First-principles data

Compound & Symmetry & System & Functional & Result & lab value \\
\hline
monoclinic B3 Cd4 Lu1 O10 & Cm & at the r2SCAN geometry & DD-RSH-CAM with spin-orbit coupling & calculated band gap 5.30 eV & - \\
Na2CdGe2S6 & Cc & - & rev-vdW-DF2 & volume 24.1 Å³/atom & volume 23.93 Å³/atom (293 K, diffraction) \\
K2ReH9 & P-62m & - & r2SCANh & calculated band gap 6.38 eV & - \\
langasite-type Ca$_3$Ga$_3$TaSi$_2$O$_{14}$ & - & - & HSEsol & static dielectric constant 26.0 & static permittivity 19.7 (in the basal plane, 4.2 K) \\
hexagonal Ba1 Mn1 O3 & P6$_3$mc & using the r2SCAN+U-optimized structure & hybrid DFT (HSE06) & calculated band gap 3.88 eV & - \\
NaSi3BO8 & P-1 & - & AM05 & volume 11.7 Å³/atom & volume 11.30 Å³/atom (diffraction) \\
Ca2InNbO6 & P21/c & - & revPBE & volume 13.1 Å³/atom & volume 12.52 Å³/atom (diffraction) \\
YAP (YAlO$_3$) & - & - & DFT-PBEsol & formation energy -3.43 eV/atom & formation enthalpy -3.7589 eV/atom (perovskite, 298 K) \\
tetragonal Ba1 Mn2 P2 & I4/mmm & - & r2SCAN0 & volume 22.6 Å³/atom & volume 21.29 Å³/atom (diffraction) \\
monoclinic Li1 N3 & C2/m & - & r2SCAN+D3 & volume 10.5 Å³/atom & - \\
PbCrO4 & P21/c & on the r2SCAN structure & DD-r2SCANH with spin-orbit coupling & calculated band gap 3.35 eV & band gap 2.3 eV (monazite, monoclinic P21/n, optical absorption) \\
monoclinic Ca3 O6 W1 & P2$_1$/c & - & PBE+D3 & volume 12.8 Å³/atom & volume 12.91 Å³/atom (diffraction) \\
CrB-type NiB & - & - & BLYP & formation energy -0.11 eV/atom & formation enthalpy -46.4 kJ/mol, or -0.24 eV/atom (orthorhombic, 298 K) \\
trigonal Br9 Cs3 Sb2 & P$\bar{3}$m1 & geometry optimized at the r²SCAN+rVV10 level & PBE0 & calculated least direct gap 3.02 eV & optical gap 2.3 eV (powder) \\
monoclinic Al4 Ba1 Se7 & Pc & - & optB88-vdW & lattice constant a 7.700 Å; lattice constant b 6.571 Å; lattice constant c 14.788 Å; cell angle β 121.21 degrees & - \\
triclinic B10 Ba2 O17 & P$\bar{1}$ & - & DFT (r2SCAN) & formation energy -2.75 eV/atom & - \\